Computed values

Crystal & Space group & Case & lab value & Method & Result \\
\hline
CsRb4Br5 & I4/mmm & (001) surface, 17.3 Å film & - & optB88-vdW & computed lowest direct bandgap 4.025 eV \\
NaLi₄NBr₂ (112̄0) surface & #166 & 3.8 Å film & - & HSE12s & computed lowest direct bandgap 2.099 eV \\
Tl₅BiTe₄ (110) surface & #12 & 8.8 Å film & - & HISS & computed lowest direct bandgap 1.584 eV \\
Mg₂Pb₃S₃Se₂ & #166 & - & - & rSCAN & computed lowest direct bandgap 1.240 eV \\
CdZn₂S₂Te & #156 & - & - & HISS & computed lowest direct bandgap 1.511 eV; direction-averaged hole mass mh (harmonic mean) 0.310 m_e \\
MgZnO2 & P4/nmm & (100) surface, 7.5 Å film & MgZnO2 (alloy, P63mc): band gap 4.5 eV (film) & HISS & computed lowest direct bandgap 2.892 eV \\
Cs₂RbScF₆ & - & (110)-cut slab, about 13 Å thick (on the ordered crystal's own axes), with Br for the outermost F & - & hybrid DFT (HSE06) & computed lowest direct bandgap 3.248 eV \\
Ga₂Se₅ & #12 & 2D form, 1 layer & - & DFT-LDA & computed lowest direct bandgap 1.542 eV \\
CsSnFBr₂ (010) surface & #11 & 10.9 Å film & - & DFT (r2SCAN) & computed lowest direct bandgap 2.688 eV \\
Sr₃SeTe₂ & #71 & - & - & DFT (PBEsol) & computed lowest direct bandgap 2.184 eV \\
MgHgZnTe₃ (010) surface & #8 & 6.7 Å film & - & hybrid DFT (HSE06) & computed lowest direct bandgap 2.369 eV \\
antifluorite Li₂O (311) surface & - & 9.7 Å film & - & DFT (PBEsol) & computed lowest direct bandgap 2.873 eV \\
K2NiF4-type Ca₂SiO₄ & - & - & - & PBEsol+D3(BJ) & computed lowest direct bandgap 5.039 eV \\
BiSb₂GaTe₆ & #1 & 2D form, 2 layers & - & hybrid DFT (HSE06) & computed lowest direct bandgap 1.063 eV \\
Re₂SSe₃ & #2 & - & - & HISS & computed lowest direct bandgap 1.937 eV \\
CsIO3 & Pmn21 & (110) surface, 15.0 Å film & bulk CsIO3 (R3m): band gap 4.2 eV (powder) & hybrid DFT (HSE06) & computed lowest direct bandgap 4.696 eV \\